At the vdW-DF-C09 level, AlInBN3 in P3m1, No. 156 shows a calculated minimum direct band gap of 0.935 eV.

According to PBEsol, Au2PdSn in C2/m (at 0.5 GPa) has an a of 5.097 Å, a length of lattice vector b of 5.089 Å, a c lattice constant of 5.519 Å, a D_calc of 14.36 g/cm³, a mean NN distance of 2.722 Å and an average distance from the Pd site to its 8 nearest neighbors of 2.848 Å.

At the PBEsol level, CuAu-ordered AlGaN2 shows a softest optical mode frequency at q = 0 (negative if unstable) of 251.5 cm-1, an average electronic part of the relative permittivity of 5.186, a mean long-wavelength refractive index of 2.277 and a birefringence (n_e − n_o) of -0.006. As measured, Al0.5Ga0.5N (alloy, P63mc) has an electronic permittivity of 4.4 (film, in the basal plane, infrared ellipsometry).

According to PBEsol, zinc-blende MnSe in F-43m (remark: not the ground state) has a magnetization M of 2.44 Bohr magnetons per atom.

At the PBE level, Hf2ZrGeO8 in Pmm2 shows a harmonic average of the effective mass of holes over crystal directions of 1.391 m_e.

At the LDA level, Sn6O in P-31m shows a density of states within about 0.2 eV of the Fermi energy of 0.547 states/eV per atom.

At the SevenNet-0 (machine-learned potential) level, PtCo2RuSi4 in R-3m, No. 166 (remark: doubtful: it relaxed to a cell whose proportions differ from the given one's by over 8%; without LO-TO splitting) shows a top zone-centre optical mode of 304 cm-1.

According to PET-OMat-S (machine-learned potential), Mo3WN4 in C2/m, No. 12 has a softest optical mode frequency at q = 0 (negative if unstable) of 83.62 cm-1.

At the PBEsol level, ZnMg3O4 in Pm-3m, No. 221 (+2.4% uniaxial strain along [111], other dimensions held) (remark: without LO-TO splitting) shows a top zone-centre optical mode of 501 cm-1.

At the LDA level, PbIrTi in P-62m, No. 189 (at 2 GPa) shows a calculated E_g of 0.00 eV.

At the PBEsol level, BaBiO2Br in I4mm shows a ΔH_f of -1.92 eV atom⁻¹.

At the PBEsol level, ZnCsAs3O6 in R3, No. 146 shows a ΔH_f of -1.30 eV atom⁻¹.

At the PBEsol level, a sheet of SnS2 (remark: without LO-TO splitting) shows a top zone-centre optical mode of 357 cm-1.

At the PBE+U level, inverse spinel copper cobaltite in Imma, No. 74 shows a largest local spin magnetic moment μ_spin of 2.540 μB.

According to PET-OMat-S (machine-learned potential), Al8As7Bi in Pmm2, No. 25 has a bulk modulus of 62 GPa.

According to MACE-MPA-0 (machine-learned potential), ScGa3O6 in P-3m1 (remark: without LO-TO splitting) has a top zone-centre optical mode of 653 cm-1.

At the PBEsol level, SnHfP2Cl2 in Pm, No. 6 (on the lattice of HfSnP2Br2) shows a density of states within about 0.2 eV of the Fermi energy of 0.327 states/eV per atom.

According to PBEsol, ZnMg5O6 in P31m, No. 157 has a softest optical mode frequency at q = 0 (negative if unstable) of 152.6 cm-1, an average electronic part of the relative permittivity of 3.211, a mean long-wavelength refractive index of 1.792 and a birefringence (n_e − n_o) of 0.027.

According to PBE+D3(BJ), SnSTe in P-6m2, No. 187 has a D_calc of 6.113 g/cm³, a mean NN distance of 2.863 Å, an a of 3.615 Å, a c lattice constant of 13.37 Å and an average distance from the Sn site to its 6 nearest neighbors of 2.863 Å.

According to SevenNet-l3i5+D3(BJ) (machine-learned potential), Cu2ScAlO4 in P2/m (remark: without LO-TO splitting) has a top zone-centre optical mode of 719 cm-1.

At the MACE-MPA-0 (machine-learned potential) level, In4P3N in P-43m (+1.6% biaxial strain in the (001) plane) shows a cell volume per atom of 23.7 Å³ per atom.

At the PBE level, AuSbS2 in R-3m shows a density of states within about 0.2 eV of the Fermi energy of 0.291 states/eV per atom and a ⟨v_F⟩ of 7.126 10⁵ m/s.

At the PBEsol level, theta-aluminum oxide (-1% biaxial strain in the (001) plane) shows an a of 11.69 Å, a length of lattice vector b of 2.892 Å, a c lattice constant of 5.669 Å, a D_calc of 3.642 g/cm³, a mean NN distance of 1.786 Å and a shortest O nearest-neighbour distance of 1.755 Å. Experimentally, Al2O3 (C2/m) has a = 11.795, b = 2.91, c = 5.621 Å (powder, diffraction structure refinement, on the paper's own axes). Experimentally, unstrained Al2O3 (θ, C2/m) has a density of 3.56 g/cm³ (293 K).

At the PBE level, W3TiC2 in P6_3/mmc, No. 194 shows a density of states within about 0.4 eV of the Fermi energy of 0.775 states/eV per atom.

At the revPBE+D3(BJ) level, HgPbS2 in R-3m, No. 166 (at 6 GPa) shows a calculated E_g of 0.00 eV.

At the PBEsol level, AlGa3N4 in P-43m shows a harmonic average of the effective mass of holes over crystal directions of 0.466 m_e.

At the r2SCAN level, Cu2ZnSnS4 in I-42m shows an a of 5.403 Å, a c lattice constant of 10.85 Å, a D_calc of 4.606 g/cm³, a mean NN distance of 2.320 Å, a shortest S nearest-neighbour distance of 2.296 Å and a longest S–neighbour distance in the first coordination sphere of 2.438 Å. When it is measured, a = 5.427, c = 10.848 Å (kesterite, powder, X-ray diffraction) and the density is 4.54 g/cm³ (kesterite, powder, measured density, not X-ray, direct density measurement).

According to PET-OMAD-S (machine-learned potential), Ge3Si7 in Imm2, No. 44 has a cell volume per atom of 20.7 Å³ per atom.

According to PBE, SnZnCdO4 in Pmc2_1, No. 26 has a longest Cd–neighbour distance in the first coordination sphere of 2.570 Å.

At the rev-vdW-DF2 level, MoAsI in P-6m2 shows a ΔH_f of 0.09 eV atom⁻¹.

At the MACE-MPA-0+D3(BJ) (machine-learned potential) level, Zn4TeSe3 in R3m shows a cell volume per atom of 24.2 Å³ per atom.

At the PBEsol level, GaAl3Te4 in I422, No. 97 shows a cell volume per atom of 26.2 Å³ per atom.